{"compound": "K₂WO₄ (potassium wolframate)", "space_group": "No. 12", "method": "MS2", "lattice constant a [Å]": 12.380, "lattice constant b [Å]": 6.117, "lattice constant c [Å]": 7.558, "cell angle β [degrees]": 115.94, "expt.": "a = 12.39, b = 6.105, c = 7.56 Å (crystal structure determination, on the paper's own axes)"}
{"compound": "C15 Bi₂Cs", "method": "revTPSS", "lattice constant a [Å]": 9.664, "expt.": "a = 9.76 Å (C15 Cu2Mg type)"}
{"compound": "Cu₂Y", "space_group": "No. 74", "method": "PBE+D3", "lattice constant a [Å]": 4.255, "lattice constant b [Å]": 6.681, "lattice constant c [Å]": 7.241, "expt.": "a = 4.308, b = 6.891, c = 7.303 Å (diffraction, on the paper's own axes)"}
{"compound": "BaCuTeF", "space_group": "P4/nmm", "method": "PBE+D3", "lattice constant a [Å]": 4.384, "lattice constant c [Å]": 9.323, "expt.": "a = 4.43, c = 9.371 Å (cell quoted from ICSD entry 245624)"}
{"compound": "Ag8SnSe6", "space_group": "Pmn21", "method": "LDA", "remark": "it relaxed far from the starting structure", "lattice constant a [Å]": 7.894, "lattice constant b [Å]": 7.546, "lattice constant c [Å]": 10.712, "expt.": "a = 11.07 Å (β', 298 K, on the paper's own axes)"}
{"compound": "Al₃Ni₂Ce", "space_group": "No. 191", "method": "revPBE", "lattice constant a [Å]": 5.323, "lattice constant c [Å]": 4.068, "expt.": "a = 5.329, c = 4.052 Å (polycrystal, powder X-ray diffraction)"}
{"compound": "ZnEr₂BaO₅", "space_group": "No. 62", "method": "B3LYP", "lattice constant a [Å]": 12.348, "lattice constant b [Å]": 5.717, "lattice constant c [Å]": 7.107, "expt.": "a = 12.262, b = 5.681, c = 7.032 Å (diffraction, on the paper's own axes)"}
{"compound": "orthorhombic calcium tin oxide", "method": "r²SCAN", "lattice constant a [Å]": 5.684, "lattice constant b [Å]": 7.894, "lattice constant c [Å]": 5.513, "expt.": "a = 5.681, b = 7.906, c = 5.532 Å (diffraction, on the paper's own axes)"}
{"compound": "rock salt potassium bromide", "space_group": "No. 225", "method": "B3LYP", "lattice constant a [Å]": 6.743, "expt.": "a = 6.59 Å (rock salt, single crystal, X-ray diffraction)"}
{"compound": "AlB2-type YB2", "space_group": "P6/mmm", "method": "LAK", "lattice constant a [Å]": 3.313, "lattice constant c [Å]": 3.885, "expt.": "a = 3.304, c = 3.843 Å (polycrystal, X-ray diffraction)"}
{"compound": "defect chalcopyrite mercury gallium sulfide", "method": "OFR2", "lattice constant a [Å]": 5.535, "lattice constant c [Å]": 10.221, "expt.": "a = 5.507, c = 10.23 Å (defect chalcopyrite, 298 K)"}
{"compound": "CrCl₂ (chromous chloride)", "space_group": "No. 58", "method": "HSE06", "lattice constant a [Å]": 6.279, "lattice constant b [Å]": 6.938, "lattice constant c [Å]": 3.458, "expt.": "a = 6.621, b = 5.957, c = 3.48 Å (diffraction, on the paper's own axes)"}
{"compound": "Ag5SbS4", "space_group": "Cmc21", "method": "SCAN", "lattice constant a [Å]": 7.751, "lattice constant b [Å]": 12.356, "lattice constant c [Å]": 8.820, "expt.": "a = 7.84, b = 12.47, c = 8.54 Å (diffraction, on the paper's own axes)"}
{"compound": "Rb₂CO₃ (dirubidium carbonate)", "space_group": "No. 14", "method": "HSEsol", "lattice constant a [Å]": 5.812, "lattice constant b [Å]": 9.914, "lattice constant c [Å]": 7.463, "cell angle β [degrees]": 97.03}
{"compound": "NdN", "space_group": "Fm-3m", "method": "r2SCANh", "lattice constant a [Å]": 5.153, "expt.": "a = 5.14 Å (NaCl type)"}
{"compound": "scheelite LuLF", "method": "PBEsol", "lattice constant a [Å]": 5.120, "lattice constant c [Å]": 10.479, "expt.": "a = 5.132, c = 10.59 Å (scheelite type)"}
{"compound": "OsO2", "space_group": "P42/mnm", "method": "optB88-vdW", "lattice constant a [Å]": 4.499, "lattice constant c [Å]": 3.220, "expt.": "a = 4.51, c = 3.19 Å (tetragonal)"}
{"compound": "lawrencite (FeCl2)", "space_group": "R-3m", "method": "HSE06", "lattice constant a [Å]": 3.612, "lattice constant c [Å]": 19.899, "expt.": "a = 3.593, c = 17.58 Å (lawrencite, 298 K, X-ray diffraction)"}
{"compound": "TiS₃ (titanium trisulphide)", "space_group": "No. 11", "method": "r²SCAN", "lattice constant a [Å]": 5.040, "lattice constant b [Å]": 3.419, "lattice constant c [Å]": 9.060, "cell angle β [degrees]": 97.61, "expt.": "a = 4.948, b = 3.379, c = 8.748 Å (single crystal, single-crystal X-ray diffraction, on the paper's own axes)"}
{"compound": "RbC₈ (rubidium graphite)", "space_group": "No. 70", "method": "r2SCAN+D3", "lattice constant a [Å]": 4.945, "lattice constant b [Å]": 8.565, "lattice constant c [Å]": 22.397, "expt.": "a = 4.95, c = 22.78 Å (on the paper's own axes)"}
{"compound": "CoB (cobalt monoboride)", "space_group": "No. 62", "method": "vdW-DF2", "lattice constant a [Å]": 5.352, "lattice constant b [Å]": 3.080, "lattice constant c [Å]": 3.959, "expt.": "a = 5.25, b = 3.042, c = 3.956 Å (powder X-ray diffraction, on the paper's own axes)"}
{"compound": "CeRh3", "space_group": "Pm-3m", "method": "PBE0", "lattice constant a [Å]": 4.008, "expt.": "a = 4.02 Å (Cu3Au type)"}
{"compound": "IrGe", "space_group": "No. 62", "method": "vdW-DF2", "lattice constant a [Å]": 5.715, "lattice constant b [Å]": 3.828, "lattice constant c [Å]": 6.582, "expt.": "a = 5.611, b = 3.49, c = 6.281 Å (diffraction, on the paper's own axes)"}
{"compound": "Mo₄Y₂O₁₅", "space_group": "No. 14", "method": "PBE", "lattice constant a [Å]": 7.005, "lattice constant b [Å]": 9.654, "lattice constant c [Å]": 10.734, "cell angle β [degrees]": 104.48, "expt.": "a = 6.811, b = 9.583, c = 10.512 Å (monoclinic, single crystal, 293 K, single-crystal X-ray diffraction, on the paper's own axes)"}
{"compound": "AuHf", "space_group": "No. 129", "method": "optB86b-vdW", "lattice constant a [Å]": 3.481, "lattice constant c [Å]": 6.311, "expt.": "a = 3.46 Å (TiCu type (B11))"}
{"compound": "chalcopyrite silver aluminum disulfide", "method": "LDA", "lattice constant a [Å]": 5.553, "lattice constant c [Å]": 10.409, "expt.": "a = 5.707, c = 10.28 Å (chalcopyrite, 298 K)"}
{"compound": "CaI₂ (calcium diiodide)", "space_group": "No. 164", "method": "revPBE+D3", "lattice constant a [Å]": 4.417, "lattice constant c [Å]": 6.856, "expt.": "a = 4.48 Å (CdI2 type)"}
{"compound": "NaCeP2Se6", "space_group": "P21/c", "method": "PBEsol", "lattice constant a [Å]": 12.133, "lattice constant b [Å]": 7.687, "lattice constant c [Å]": 11.587, "cell angle β [degrees]": 112.02}
{"compound": "WB4", "space_group": "P63/mmc", "method": "optB88-vdW", "lattice constant a [Å]": 2.963, "lattice constant c [Å]": 11.003}
{"compound": "CsCl-type caesium auride", "space_group": "No. 221", "method": "BLYP", "lattice constant a [Å]": 4.558, "expt.": "a = 4.263 Å (X-ray diffraction)"}
{"compound": "cubic silicon diphosphate", "space_group": "No. 205", "method": "revPBE", "lattice constant a [Å]": 7.784, "expt.": "a = 7.475 Å (cubic)"}
{"compound": "Ca₂Fe₂O₅ (dicalcium ferrite)", "space_group": "No. 62", "method": "r2SCAN+U", "lattice constant a [Å]": 5.449, "lattice constant b [Å]": 14.689, "lattice constant c [Å]": 5.593, "expt.": "a = 5.425, b = 14.784, c = 5.593 Å (300 K, diffraction, on the paper's own axes)"}